DFT results

When the (01-14) surface of NiPtS2Br2 (P-3m1) is calculated with r2SCAN+rVV10, the surface energy γ is 0.60 J/m². We ran strained cells' stresses (r2SCAN) on ZrI₂ (P6₃/mmc, hexagonal) (temperature: 900, bands: hse06, carriers: holes, doping: 19) and found that its P-wave modulus (AMSET input) is 39 GPa. When BaGdO₃ (R-3c, rhombohedral) is calculated with r2SCAN meta-GGA, the formation energy per atom is -2.94 eV per atom. We ran r2SCAN meta-GGA on BaBi₆O (P-3m1, trigonal) and found that its density ρ is 8.40 g cm⁻³, its cohesive energy E_c is 2.96 eV per atom and its density of states at the Fermi level is 0.092 per eV per atom. We ran HSE06, with r2SCAN's spin-orbit correction on Sr₂LaAlGe₂O₉ (Cmcm, orthorhombic) and found that its calculated bandgap of the photodiode absorber is 5.08 eV. When ZnThF₆ (R-3m, rhombohedral) is calculated with r2SCAN meta-GGA, the calculated band gap is 4.76 eV. We ran HSE06 hybrid DFT on RaIn₄Se₇ (Pmn2₁, orthorhombic) and found that its calculated band gap is 2.03 eV. When 2H delafossite CuAlO₂ (temperature: 300) is calculated with HSE06 hybrid DFT, the highest principal lattice thermal conductivity at 300 K from the Peierls–Boltzmann equation with the HSE06 hybrid functional is 81.03 W m-1 K-1, the average isotopically pure lattice thermal conductivity at 300 K (BTE, HSE06) is 62.78 W m-1 K-1, the four-phonon scattering fraction for heat-carrying phonons at 300 K (BTE, HSE06) is 6.1 %, the phonon mean free path at 50% cumulative lattice thermal conductivity at 300 K (BTE, HSE06) is 77.5 nm, the κ_L along a at 300 K (HSE06, BTE) is 51.57 W m-1 K-1 and the lattice thermal conductivity κ_b at 300 K from HSE06 BTE calculations is 51.57 W m-1 K-1. In the lab, CuAlO2 (delafossite, R-3m) shows a thermal conductivity of 3.5 W/(m K) (298 K). We ran r2SCAN+U on Ag₂NiTeO₆ (R3, rhombohedral) and found that its maximum magnetic moment on an individual atom is 0.99 μ_B, its magnetisation μ_0M is 0.00 T and its energy change from FM to the most stable non-FM ordering is 7.3 meV per magnetic atom. We ran r2SCAN+rVV10 on LiCu₂Bi₇Sb₂ (R3m, rhombohedral) and found that its shear modulus is 14 GPa and its E is 37 GPa. When Na2AuP (Cmcm) (temperature: 600, bands: hse06, carriers: electrons, doping: 19) is calculated with AMSET without the carriers' screening of phonons (r2SCAN's bands fitted to HSE06's, with spin-orbit coupling), the AMSET-predicted Seebeck coefficient α at 600 K for 10¹⁹ cm⁻³ electron doping is -277 μV K⁻¹, the n-type PF_max at 600 K calculated with AMSET is 13.4 μW/(cm K²), the AMSET power factor at 600 K and optimal electron doping along the most favourable axis is 31.5 μW/(cm K²), the AMSET n-type PF_best/PF_worst at 600 K and the optimal doping for the best axis is 8.6 and the ZT at optimal n-type doping (T = 600 K, assumed κ_L) is 0.53. We ran r2SCAN meta-GGA on BeZn₈As₆ (Cmm2, orthorhombic) and found that its shear modulus is 36 GPa and its E is 93 GPa. We ran HSE06 hybrid DFT on BaMg₂N₂ (P-3m1, trigonal) and found that its calculated minimum direct energy gap is 2.35 eV, its density ρ is 4.55 g cm⁻³ and its energy above the convex hull of competing phases is 89 meV atom⁻¹. When marcasite-type OsSb₂ (001) is calculated with r2SCAN meta-GGA, the surface energy γ is 1.42 J/m². When Li₃LuAt₆ (C2/m, monoclinic) is calculated with r2SCAN+rVV10, the net magnetization is 0.00 μB/atom. When Hf₄TaNbAl₂ (100) (Amm2, orthorhombic) is calculated with r2SCAN meta-GGA, the surface energy γ is 2.09 J/m². We ran r2SCAN meta-GGA on CsHo₂Te₃ (R3m, rhombohedral) and found that its α²F-weighted log-average phonon energy from r2SCAN is 8.7 meV and its electron–phonon coupling constant times mean square phonon energy in r2SCAN is 35 meV². We ran r2SCAN+rVV10 on InGa₂N₃ (Cc, monoclinic) and found that its density ρ is 6.53 g cm⁻³, its energy above the convex hull of competing phases is 36 meV atom⁻¹ and its cohesive energy E_c is 4.34 eV per atom. We ran r2SCAN+U on NiCr₂O₇ (P6₃/m, hexagonal) and found that its shear modulus is 23 GPa and its E is 54 GPa. When CrGeRuO₆ (P4₂nm, tetragonal) is calculated with r2SCANh, the net magnetization is 0.00 μB/atom. We ran the Bethe-Salpeter equation (on r2SCAN's bands) on LiMg₆CoTa₄O₁₈ (P3, trigonal) and found that its E_b^BSE (lowest singlet exciton) is 2.169 eV, its energy of the first bright exciton relative to the lowest singlet exciton is 1620 meV, its energy spacing from the lowest singlet exciton (S_1) to the first nondark one is 1051 meV, its total oscillator strength of the first bright excitonic transition is 0.22 per nm³, its f_osc (first bright exciton, optimal polarization) is 0.3 per nm³ and its exciton singlet–triplet splitting is 684.4 meV. When Zr2TiB6 (P6/mmm) is calculated with r2SCAN meta-GGA, the bulk elastic modulus is 247 GPa. When Pt₄HgZn₃ (401) (Pmmm, orthorhombic) is calculated with r2SCAN meta-GGA, the surface energy γ is 1.17 J/m². We ran DFT (PBEsol) on cubic BaZrO₃ (Pm-3m, cubic) (remark: without LO-TO splitting) and found that its highest optical phonon frequency at Γ is 502 1/cm. As measured, it has a highest zone-centre phonon of 516 cm⁻¹ (cubic perovskite, single crystal, infrared reflectivity with Kramers-Kronig analysis). We ran r2SCAN meta-GGA on MgHfTiZnAl4 (Pmm2) and found that its bulk elastic modulus is 103 GPa. We ran r2SCAN+U on MoO₃ (P6₃, hexagonal) and found that its formation energy per atom is -1.85 eV per atom. As measured, MoO3 (orthorhombic MoO3 type, Pnma) has a formation enthalpy of -180.3 kcal/mol, or -1.955 eV/atom (298 K). When LuMn₄Be₁₀SiAs₉ (Cm, monoclinic) is calculated with r2SCAN meta-GGA, the bulk elastic modulus is 85 GPa. We ran harmonic phonons (r2SCAN+U, with PBEsol+U's Born charges) on BaMn₃O₄ (Pmmm, orthorhombic) (element: O) and found that its one-dimensional root-mean-square displacement of oxygen at 0 K from r2SCAN+U is 0.0615 angstrom and its one-dimensional root-mean-square displacement of oxygen at 298 K from r2SCAN+U is 0.091 angstrom. We ran r2SCAN+rVV10 on RbGeI₃ (Pna2₁, orthorhombic) and found that its shear modulus is 7 GPa and its E is 17 GPa. When the (001) face of luberoite (Pt₅Se₄) is calculated with r2SCAN meta-GGA, the electron work function is 5.33 eV. When NbS2 (P63mc) is calculated with r2SCAN meta-GGA, the v_F (rms) is 4.79 10⁵ m/s, the ω_p (E ∥ a) is 5.19 eV, the b-axis plasma frequency is 5.19 eV, the ω_p,c is 1.29 eV and the r2SCAN Drude plasma frequency averaged in the layer plane is 5.19 eV. When NaBiO₂ (C2/c, monoclinic) is calculated with r2SCAN+rVV10, the volume per atom is 15.1 Å³ per atom. Experimentally, it has a volume of 15.60 Å³/atom (diffraction).